First-principles data

Formula & Symmetry & Case & Theory & Remark & Result & measured \\
\hline
RbCuMnTe$_{2}$ & I$\bar{4}$m2 & - & r²SCAN & - & largest local spin magnetic moment μ$_{spin}$ 4.314 Bohr magnetons & - \\
MnGe$_{4}$Te$_{5}$ & I4 & - & PBEsol+U+SOC & not the ground state & largest local spin magnetic moment μ$_{spin}$ 4.482 Bohr magnetons; largest orbital moment magnitude on any atom 0.018 Bohr magnetons & - \\
TbPtP & F$\bar{4}$3m & - & r²SCAN & - & largest local spin magnetic moment μ$_{spin}$ 5.882 Bohr magnetons; Poisson's ratio ν$_{H}$ in the Hill approximation 0.472 & - \\
neptunium dihydride (NpH$_{2}$) & Fm$\bar{3}$m & - & HSE & not the ground state & largest local spin magnetic moment μ$_{spin}$ 2.890 Bohr magnetons & - \\
FeMn & Pm$\bar{3}$m & - & revTPSS & doubtful: the result may owe much to the strain of another method's geometry & largest local spin magnetic moment μ$_{spin}$ 2.063 Bohr magnetons & - \\
VSn$_{2}$PtS$_{8}$ & P$\bar{3}$m1 & ferromagnetic order & vdW-DF & - & largest local spin magnetic moment μ$_{spin}$ 1.283 Bohr magnetons & - \\
LiLa$_{2}$RuO$_{6}$ & C2/m & -1.2% equibiaxial strain in (001) & HLE16 & - & largest local spin magnetic moment μ$_{spin}$ 2.055 Bohr magnetons & unstrained LiLa2RuO6 (P21/c): ordered moment 2.2 μB (for Ru, give or take 0.2, by neutron diffraction) \\
rhodochrosite (manganous carbonate) & - & uniaxial strain ε = +2% along [0001] & DFT-LDA & - & largest local spin magnetic moment μ$_{spin}$ 4.510 Bohr magnetons & unstrained MnCO3 (calcite, R-3c): ordered moment 5 μB (for Mn) \\
Cr3GaTiSe8 & R3m & spins 120° order & DFT-LDA & - & largest local spin magnetic moment μ$_{spin}$ 2.479 Bohr magnetons; energy relative to the ferromagnetically initialized state 23.37 meV per Cr atom & - \\
La2Mn2O5 & Pbam & +3% shear strain between [001] and [010] & vdW-DF2 & - & largest local spin magnetic moment μ$_{spin}$ 3.363 Bohr magnetons & - \\
SrMnF$_{6}$ & P312 & - & DD-RSH-CAM & - & largest local spin magnetic moment μ$_{spin}$ 3.111 Bohr magnetons & - \\
Sr$_{3}$HfTiMnO$_{9}$ & P3m1 & cell parameters taken from Ba$_{3}$HfTiMnO$_{9}$ & HSE & - & largest local spin magnetic moment μ$_{spin}$ 2.982 Bohr magnetons & - \\
Mg$_{4}$NiO$_{5}$ & C2/m & collinear up-up-down state & WC & - & largest local spin magnetic moment μ$_{spin}$ 1.555 Bohr magnetons; magnetic energy difference E − E(FM start) 5.682 meV per Ni atom & - \\
VGaF$_{3}$ & Pm$\bar{3}$m & +2% equibiaxial strain in (001) & r2SCAN0 & - & largest local spin magnetic moment μ$_{spin}$ 2.428 Bohr magnetons; E$_{strained}$ − E$_{unstrained}$ 6.336 meV atom⁻¹; mean in-plane normal stress in the tension-positive convention 3.466 GPa & - \\
TaCoAgAl & F-43m & on the lattice of TaRuAgAl & SCAN & - & largest local spin magnetic moment μ$_{spin}$ 1.564 Bohr magnetons & - \\
NiCr$_{2}$SnO$_{6}$ & R3 & -0.75% equibiaxial strain in (11$\bar{2}$0) & r²SCAN & - & largest local spin magnetic moment μ$_{spin}$ 2.900 Bohr magnetons; E$_{strained}$ − E$_{unstrained}$ 1.421 meV atom⁻¹; mean in-plane normal stress in the tension-positive convention -2.670 GPa & - \\